Computed values

HSE06@PBE predicts that a sheet of SnPbSSe (+1.5% biaxial strain in its plane) has a computed Eg^dir of 1.220 eV.

Measurements on unstrained SiC (4H, P63mc) find a static permittivity of 10 (300 K). GGA-PBE gives 4H-SiC (biaxially strained by -1.5% in the (0001) plane) a static k value of 10.4.

HSE06@PBE gives Se5S [P1] a computed E_gap of 1.75 eV.

GGA-PBEsol gives trigonal Pt₂Pd₃Ge₂Si₃ [P3m1, #156] a cell volume per atom of 16.6 A^3/atom.

Experiment gives SiO2 (C2221) a = 5.034, b = 8.755, c = 8.212 Å (diffraction, on the paper's own axes). Experiment gives unstrained SiO2 (α-tridymite, C2221) a density of 2.26 g/cm³ (natural mineral). GGA-PBE predicts that orthorhombic tridymite (SiO₂) [C222₁, #20] (uniaxial strain ∥ [100]: -0.5%) has a lattice constant a of 5.008 angstrom, a cell length b of 8.900 angstrom, a length of lattice vector c of 8.375 angstrom, a crystallographic density Dx of 2.138 g cm⁻³, a mean distance to the closest neighbouring atom of 1.621 angstrom and a minimum distance from Si to its nearest neighbors of 1.616 angstrom.

GGA-PBEsol predicts that Ga2TeSe [R-3m] (+2% biaxial strain in the (11-20) plane) has a cell volume per atom of 22.7 A^3/atom.

MACE-MPA-0 (machine-learned potential) predicts that tetragonal NaCuO [I4/mmm, #139] (biaxially strained by -1% in the (001) plane) has a strain energy per atom of 1.052 meV atom⁻¹ and an average of the two in-plane principal stresses (tension taken as positive) of -1.104 GPa.

GGA-PBEsol predicts that BaSrHf2O6 [P4/mmm] (+1.6% uniaxial strain along [100]) has a length of lattice vector c of 8.226 angstrom, a crystallographic density Dx of 7.939 g cm⁻³, a mean distance to the closest neighbouring atom of 2.228 angstrom, a minimum distance from Ba to its nearest neighbors of 2.936 angstrom, a maximum first-shell Ba–neighbour separation r_max of 2.970 angstrom and a mean lateral strain ε_lat of -0.290 %.

rVV10 predicts that orthorhombic GeS [Pnma, #62] has a highest Γ-point phonon frequency of the simulation cell of 309.0 cm⁻¹.

GGA-PBEsol gives monoclinic GeSi₅ [C2/m, #12] a minimum distance from Ge to its nearest neighbors of 2.383 angstrom and a maximum first-shell Ge–neighbour separation r_max of 2.411 angstrom.

HSE06@PBE gives tetragonal BaAl₂ZrO₆ [P4/mmm, #123] a computed E_gap of 3.60 eV.

GGA-PBEsol predicts that hexagonal BaAlSi [P-6m2, #187] ((0001) biaxial strain, ε∥ = -1.5%, ε⊥ = 0) has a density of states N(E) averaged over approximately EF ± 0.2 eV of 0.583 states/eV per atom, an average band velocity magnitude at EF of 4.174 10⁵ m/s, a strain energy per atom of 6.431 meV atom⁻¹ and an average of the two in-plane principal stresses (tension taken as positive) of -2.546 GPa.

GGA-PBE gives orthorhombic In₇P₆As [Imm2, #44] (uniaxial strain ∥ [001]: -1.5%) a cell volume per atom of 26.7 A^3/atom.

LAK gives a sheet of PbS (remark: doubtful) a valence band maximum below the vacuum level of 7.27 eV.

GGA-PBEsol predicts that tetragonal BaAl₂TiO₆ [P4/mmm, #123] has a ΔHf of -2.61 eV/atom.

RPBE predicts that orthorhombic PtPd₂Ni₃Si₃ [Amm2, #38] has a density of states N(E) averaged over approximately EF ± 0.2 eV of 0.253 states/eV per atom.

PET-OMat-S (machine-learned potential) gives HfSn2 [P6222] (+1.2% biaxial strain in the (0001) plane) a cell volume per atom of 23.2 A^3/atom.

r²SCAN predicts that tetragonal Mn₂Co₂N [P4/mmm, #123] ((110) biaxial strain, ε∥ = +2%, ε⊥ = 0) has a magnetic moment of 1.96 μB per atom.

GGA-PBEsol predicts that ScInN2 [P4/mmm] has a ΔHf of -0.88 eV/atom.

GGA-PBEsol gives orthorhombic NaNO₂ [Imm2, #44] ((100) biaxial strain, ε∥ = -3.6%, ε⊥ = 0) a mean distance to the closest neighbouring atom of 1.549 angstrom, a minimum distance from O to its nearest neighbors of 1.265 angstrom and a maximum first-shell O–neighbour separation r_max of 1.265 angstrom.

GGA-PBEsol gives monoclinic HfSnO₄ [P2₁/m, #11] a computed E_gap of 2.60 eV.

PET-OMat-S (machine-learned potential) gives Co6Pd [C2/m] (-1% biaxial strain in the (100) plane) a cell volume per atom of 11.5 A^3/atom.

HSE predicts that tetragonal Hf₃TiO₈ [P-4m2, #115] (with the lattice vectors of Hf₃ZrO₈) has a computed E_gap of 3.69 eV.

PET-OMAD-S (machine-learned potential) predicts that ZnTe (uniaxial strain ∥ [001]: +0.8%) has a strain energy per atom of 0.268 meV atom⁻¹ and a uniaxial stress (tension positive) of 0.362 GPa.